Benchmark for CuTaN2 (R-3m)

### Band gap
| source | value | notes |
|---|---|---|
| lab | 1.5 eV | optical gap, powder, diffuse reflectance |
| rSCAN | 0.54 eV | calculated |
| LDA | 0.34 eV | calculated |
| GGA-PBEsol | 0.27 eV | calculated |
| r²SCAN | 0.53 eV | calculated |

### Lattice constant c
| source | value | notes |
|---|---|---|
| lab | 17.438 Å | 293 K, diffraction |
| r²SCAN | 15.09 Å | calculated |

### Lattice constant a
| source | value | notes |
|---|---|---|
| lab | 3.136 Å | powder |
| r²SCAN | 3.137 Å | calculated |